Compound; Symmetry; Case; experimental value; Functional; Volume [A^3/atom]
fluorite-type barium chloride; -; -0.75% uniaxial deformation along [001]; unstrained BaCl2 (Fm-3m): volume 32.95 Å³/atom (diffraction); LDA; 30.2
ordered Si₀.₅Ge₀.₅; P3̄m1; under biaxial strain of +2.4% in the (112̄0) plane; -; r2SCAN; 22.3
CuGaSn2O6; Pmm2; -; -; MACE-MPA-0 (machine-learned potential); 12.4
hafnium ruthenium nitride (HfRuN); Pm; -; -; PET-OMat-S (machine-learned potential); 13.4
Al₄PAs₂Sb; Cm; -; -; PBEsol; 23.7
2H-germanium; -; under biaxial strain of -1.2% in the (0001) plane; unstrained Ge (Fd-3m): volume 22.63 Å³/atom (298 K, diffraction); PET-MAD-S 1.6 (machine-learned potential); 22.6
sodium platinum hydride (Na₂PtH₆); Fm3̄m; under biaxial strain of +1% in the (001) plane; -; rVV10; 10.8
lithium zirconium oxide (Li₈ZrO₆); R3̄; at a pressure of 9 GPa; -; rigid-ion Morse (force field); 8.6
BaHfSb2S2; P4mm; -; -; PET-MAD-S 1.6 (machine-learned potential); 25.7
cubic perovskite CaMoO₃; Pm3̄m; at a pressure of 6 GPa; CaMoO3 (Pnma) at ambient pressure: volume 11.84 Å³/atom (diffraction); PET-OMAD-S (machine-learned potential); 11.7
tantalum lead selenide (TaPbSe₂); P6̄m2; at a pressure of 1 GPa; TaPbSe2 (P-6m2) at ambient pressure: volume 23.96 Å³/atom (diffraction); revPBE; 25.0
Hg3ZnSe2TeS; Pm; +2% biaxial strain in the (001) plane; -; PBEsol; 28.3
molybdenum chromium boride (MoCrB₈); C2/m; at a pressure of 3 GPa; -; PBE; 7.9
rock-salt VC; Fm-3m; at 20 GPa; VC (Fm-3m) at ambient pressure: volume 9.14 Å³/atom (diffraction); PET-MAD-S 1.6 (machine-learned potential); 8.3
Y₂PTe₂S; P3̄m1; at a pressure of 4 GPa; -; r2SCAN; 23.4
CoPtPAs; Pmm2; -; -; PBEsol; 14.5
barium gallium tantalum oxide (Ba₂GaTaO₆); P4/mmm; -; -; PBE; 13.8
SrCaSTe; R3m; -1% uniaxial strain along [0001]; -; PBE; 30.0
W6ZnSiSe6; P-6; -; -; PET-OMAD-S (machine-learned potential); 18.4
tantalum niobium molybdenum phosphide (Ta₂NbMoP₄); P3m1; under biaxial strain of +3% in the (0001) plane; -; WC; 15.9
W4SeTe7; P3m1; -1% uniaxial strain along [1-100]; -; rev-vdW-DF2; 24.7
lead titanium zirconium oxide (Pb₃TiZr₂O₉); Cmmm; at a pressure of 12 GPa; -; r2SCAN; 12.9
In₃BN₄; Pm; -; -; PBEsol; 12.8
Mo; Im-3m; started as Fmmm; volume 15.58 Å³/atom (diffraction); spline MEAM (force field); 15.9